Computed values

Within LDA, Cu2O (space group Pn-3m) (remark: without LO-TO splitting) is found to have an ω_max(Γ) of 693 1/cm. Experimentally, it has a highest zone-centre phonon of 605 cm⁻¹ (cuprite, single crystal, infrared reflectance with Kramers-Kronig transformation).
Sr2BiTaO6 (space group P4/mmm, No. 123) was studied in SevenNet-0 (machine-learned potential) (remark: without LO-TO splitting), where its ω_max(Γ) equals 730 1/cm.
CuPt-ordered In2PAs (space group R3m) was studied in PBEsol (remark: without LO-TO splitting), where its ω_max(Γ) equals 300 1/cm.
Within PBE, In2PSb (space group P3m1, No. 156) (+0.5% axial strain in the [0001] direction) (remark: without LO-TO splitting) is found to have an ω_max(Γ) of 275 1/cm.
Within r2SCAN, C15 CaPd2 (pressure: 12 GPa) (remark: without LO-TO splitting) is found to have an ω_max(Γ) of 307 1/cm.
Li2AuP (space group P63/mmc) (+2.4% biaxial strain in the (0001) plane, other dimensions held) was studied in PBEsol (remark: without LO-TO splitting), where its ω_max(Γ) equals 429 1/cm.
Within Stillinger-Weber (force field), Cd2SSe (space group P3m1) (+0.75% biaxial strain in the (0001) plane) (remark: without LO-TO splitting) is found to have an ω_max(Γ) of 360 1/cm.
NbSi3C4 (space group P3m1) was studied in PET-MAD-S 1.6 (machine-learned potential) (remark: without LO-TO splitting), where its ω_max(Γ) equals 849 1/cm.
Within MACE-MPA-0 (machine-learned potential), Li7TaSe6 (space group R3) (remark: without LO-TO splitting) is found to have an ω_max(Γ) of 372 1/cm.
CdHgZnSe3 (space group P3m1, No. 156) was studied in PET-OMat-S (machine-learned potential) (remark: without LO-TO splitting), where its ω_max(Γ) equals 203 1/cm.
InGaAl2O6 (space group R3) was studied in SevenNet-l3i5 (machine-learned potential) (remark: without LO-TO splitting), where its ω_max(Γ) equals 677 1/cm.
Within r2SCAN, hcp Cu (remark: without LO-TO splitting) is found to have an ω_max(Γ) of 259 1/cm.